Computed values

At the r²SCAN level, InTi2OTe2 (#123) shows a mean atomic volume of 23.3 Å³/atom. According to PBE0, Tl11CuPa4F32 (#5) has a mean atomic volume of 19.7 Å³/atom. At the r²SCAN level, Sc4Pt7As6 (Im-3m) shows a mean atomic volume of 17.1 Å³/atom. According to r²SCAN, Th3Ta2N7 (#139) has a mean atomic volume of 14.0 Å³/atom. According to r²SCAN, LaTaNi2Si2 (P63/mmc) has a mean atomic volume of 17.0 Å³/atom. According to PBEsol, BaLaAlTiO6 (#100) has a mean atomic volume of 11.7 Å³/atom. According to vdW-DF-cx, Sb(SeO3)F3 (P-1) has a mean atomic volume of 15.7 Å³/atom. According to r2SCAN+rVV10, CsAgZn12Al2 (#189) has a mean atomic volume of 18.2 Å³/atom. According to r2SCAN+rVV10, HgNb6S14 (#1) has a mean atomic volume of 19.6 Å³/atom. At the r2SCAN+rVV10 level, Ba5Bi2O2 (#123) shows a mean atomic volume of 33.9 Å³/atom. According to r²SCAN, FeSi-type OsSi (NM calculation) has a mean atomic volume of 13.5 Å³/atom. In the lab, OsSi (P213) shows a volume of 13.22 Å³/atom (diffraction). According to r²SCAN, La31SnO32Se8S16 (#25) has a mean atomic volume of 20.5 Å³/atom.